First-principles data

| formula | space group | system | method | remark | result | observed |
|---|---|---|---|---|---|---|
| wurtzite HgS | P6₃mc | at the lattice parameters of CdS | GGA-PBE | doubtful | elastic constant C44 11.61 GPa; Poisson's ratio (Hill average) 0.392; longitudinal speed of sound in a polycrystal 3.209 km/s; transverse speed of sound in a polycrystal 1.354 km/s; elastic Debye temperature 153.5 K | unstrained HgS (cinnabar, P3121): longitudinal speed of sound = 2.4 km/s, transverse speed of sound = 1.27 km/s; unstrained HgS (phase not stated): Debye temperature = 152 K (calorimetric, extrapolated to 0 K) |
| B2 LuAu | Pm-3m | on the lattice of YAu | AM05 | - | elastic constant C44 45.30 GPa; Poisson's ratio (Hill average) 0.301; longitudinal speed of sound in a polycrystal 3.240 km/s; transverse speed of sound in a polycrystal 1.730 km/s; elastic Debye temperature 204.5 K | - |
| CoMn₃Te₄ | P3̄m1 | - | PET-OMat-S (machine-learned potential) | not the ground state | elastic constant C44 29.92 GPa | - |
| CdTe | P6₃/mmc | - | PET-OMAD-S (machine-learned potential) | - | elastic constant C44 3.20 GPa | - |
| Ni₉Pt₂Co | P4/mmm | - | EAM (force field) | - | elastic constant C44 109.2 GPa | - |
| Al₈Se₅S₃ | P3m1 | - | PET-OMat-S+D3(BJ) (machine-learned potential) | - | elastic constant C44 8.94 GPa; Poisson's ratio (Hill average) 0.246 | - |
| AgCo | P-6m2 | - | MACE-MPA-0 (machine-learned potential) | - | elastic constant C44 34.65 GPa; Poisson's ratio (Hill average) 0.343; longitudinal speed of sound in a polycrystal 4.583 km/s; transverse speed of sound in a polycrystal 2.240 km/s; elastic Debye temperature 305.7 K | - |
| PbMgO2 | P4/nmm | - | MACE-MPA-0 (machine-learned potential) | doubtful: it relaxed to a cell whose proportions differ from the given one's by over 8% | elastic constant C44 1.11 GPa; Poisson's ratio (Hill average) 0.227 | - |
| HfZrGeTiO₈ | I4̄ | - | SevenNet-0+D3(BJ) (machine-learned potential) | - | elastic constant C44 50.35 GPa | - |
| VNbO₄ | I4₁md | - | PET-OMat-S (machine-learned potential) | - | elastic constant C44 61.40 GPa; Poisson's ratio (Hill average) 0.325; longitudinal speed of sound in a polycrystal 7.746 km/s; transverse speed of sound in a polycrystal 3.945 km/s; elastic Debye temperature 580.6 K | - |
| CuPbP₂ | I4̄2d | - | PET-OMat-S (machine-learned potential) | - | elastic constant C44 27.77 GPa | - |
| Hg4Se3Te | P3m1 | - | Stillinger-Weber (force field) | - | elastic constant C44 15.70 GPa | - |
| body-centered cubic W | - | - | r²SCAN | - | elastic constant C44 152.7 GPa; Poisson's ratio (Hill average) 0.285; longitudinal speed of sound in a polycrystal 5.292 km/s; transverse speed of sound in a polycrystal 2.901 km/s; elastic Debye temperature 382.5 K | C44 = 152.7 GPa (single crystal, 293 K, ultrasonic), Poisson's ratio = 0.2799 (cubic, 298 K), longitudinal speed of sound = 5200 m/s (typical value), transverse speed of sound = 2.89 km/s (ultrasonic), Debye temperature = 400 K (compiled low-temperature limit) |
| InSbSeTe₂ | R3m | - | PET-OMat-S+D3(BJ) (machine-learned potential) | - | elastic constant C44 8.50 GPa | - |
| TiNbB₂ | P4/mmm | at the lattice parameters of TiNbC₂ | PET-MAD-S 1.6 (machine-learned potential) | - | elastic constant C44 132.3 GPa; Poisson's ratio (Hill average) 0.232; longitudinal speed of sound in a polycrystal 8.821 km/s; transverse speed of sound in a polycrystal 5.209 km/s; elastic Debye temperature 777.9 K | - |
| BaZrO₂Se | P4/mmm | - | MACE-MPA-0 (machine-learned potential) | - | elastic constant C44 28.29 GPa; Poisson's ratio (Hill average) 0.269; longitudinal speed of sound in a polycrystal 5.294 km/s; transverse speed of sound in a polycrystal 2.978 km/s; elastic Debye temperature 361.6 K | - |